First-principles data

Formula & Symmetry & Case & measured & Theory & Remark & Result \\
\hline
Cl2 H1 La1 & No. 194 & - & - & HSE06 hybrid DFT & - & calculated least direct gap 5.89 eV; density 3.42 g/cm³ \\
MnF$_3$ (manganese(III) fluoride) & No. 191 & - & MnF3 (C2/c): volume = 12.55 Å³/atom (diffraction) & r2SCAN+U & - & volume 15.4 Å³/atom \\
cubic praseodymium dihydride & - & - & formation enthalpy = -47.4 kcal/mol (298 K) & DFT (PBE) & - & energy of formation -0.61 eV/atom \\
Ge1 Ti6 Zn1 & No. 225 & - & - & r2SCAN meta-GGA & - & volume 16.0 Å³/atom \\
Pt2 Te3 & No. 11 & - & - & optB86b-vdW & - & net moment 0.00 μB/atom \\
F6 Na2 Rb1 Sc1 & No. 146 & - & - & r2SCAN meta-GGA & - & net moment 0.00 μB/atom \\
O5 Te1 Y2 & No. 4 & - & - & DFT (PBE) & - & density 5.32 g/cm³; cohesive energy 5.93 eV/atom \\
NpAs & Fm-3m & - & - & r2SCAN+rVV10 & - & density 10.05 g/cm³; energy above competing phases -191 meV/atom; cohesive energy 5.31 eV/atom; states at Fermi level 0.26 per eV per atom \\
K2FeO3F & P-3m1 & - & - & r2SCAN meta-GGA & - & volume 17.6 Å³/atom \\
Hf1 Ni2 S4 & No. 12 & - & - & r2SCAN+rVV10 & - & largest atomic moment 1.31 μB; magnetisation 0.00 T; lead of parallel spins over the best other order -72 meV per magnetic atom \\
Au1 Se1 Tl1 & No. 194 & - & - & r2SCAN+rVV10 & - & bulk modulus 49 GPa \\
Ag1 K1 O6 Ta2 & No. 225 & - & - & r2SCAN meta-GGA & - & share of O p in the valence edge 67 %; share of Ag d in the valence edge 32 % \\
Ba1 Br1 O3 U1 & No. 107 & - & - & r2SCAN+rVV10 & the magnetic order is undecided & net moment 0.17 μB/atom \\
Ca1 Na1 P1 & No. 189 & - & - & r2SCANh & - & net moment 0.00 μB/atom \\
antifluorite lithium telluride & No. 225 & - & cohesive energy = 2.97 eV per atom (heats of formation) & diffusion Monte Carlo on cohesion (with LDA's fixed nodes) & - & cohesive energy by diffusion Monte Carlo 3.10 eV per atom \\
B2 Ir7 Lu3 & No. 166 & - & - & r2SCAN meta-GGA & - & calculated band gap 0.00 eV \\
As$_2$O$_3$ (arsenic trioxide) & No. 9 & - & As2O3 (phase not stated): band gap = 4.0 eV (approximate value) & HSE06 hybrid DFT & - & calculated band gap 5.08 eV \\
VO (vanadium monoxide) & No. 59 & element: V & - & PBEsol+U+V (U and V by linear response) & - & largest moment of an atom by PBEsol+U+V 2.25 μB \\
tetragonal spinel cobalt manganite & - & - & CoMn2O4 (spinel): saturation moment per atom = 0.014 μB (4 K) & r2SCAN+U+rVV10 & the magnetic order is undecided & largest atomic moment 3.32 μB; magnetisation 0.00 T; lead of parallel spins over the best other order -59 meV per magnetic atom \\
Be1 Sc1 Si1 & No. 109 & - & - & r2SCAN meta-GGA & - & energy of formation -0.61 eV/atom \\
Cl6 Cs2 Hg1 Mn1 & No. 123 & - & - & r2SCAN meta-GGA & - & net moment 0.00 μB/atom \\
O6 Tl1 U2 & No. 67 & - & - & r2SCAN meta-GGA & - & energy of formation -2.96 eV/atom \\
Ni5 O12 W2 & No. 148 & - & - & r2SCAN+U & - & net moment 0.00 μB/atom \\
Fe4 O11 P2 & No. 2 & - & - & DFT (PBE) & - & density 3.23 g/cm³; cohesive energy 5.26 eV/atom \\
paraelectric tin selenohypodiphosphate & - & - & band gap = 1.73 eV (single crystal), density = 5.056 g/cm³ (single crystal, calculated from X-ray cell) & HSE06+D3 & - & calculated least direct gap 1.72 eV; density 5.37 g/cm³; energy above competing phases -3 meV/atom \\
CsAgCl2 & P4/nmm & - & - & HSE06 hybrid DFT & - & calculated least direct gap 4.04 eV \\
B1 C2 Lu1 & No. 55 & - & - & r2SCAN meta-GGA & - & volume 9.6 Å³/atom \\
K2 Pd1 Te2 & No. 71 & - & - & optB86b-vdW & - & density 4.57 g/cm³; energy above competing phases -32 meV/atom \\
Be4 N4 Ti1 & No. 186 & - & - & DFT (PBE) & - & volume 7.8 Å³/atom \\
LaOF (lanthanum oxyfluoride) & No. 216 & - & LaOF (R-3m): volume = 15.96 Å³/atom (diffraction) & r2SCAN meta-GGA & - & volume 15.8 Å³/atom \\
TlAgCdSe2 & Pnma & - & - & r2SCAN+rVV10 & - & net moment 0.00 μB/atom \\
AcOCl (actinium oxychloride) & No. 129 & - & - & r2SCAN meta-GGA & - & net moment 0.00 μB/atom \\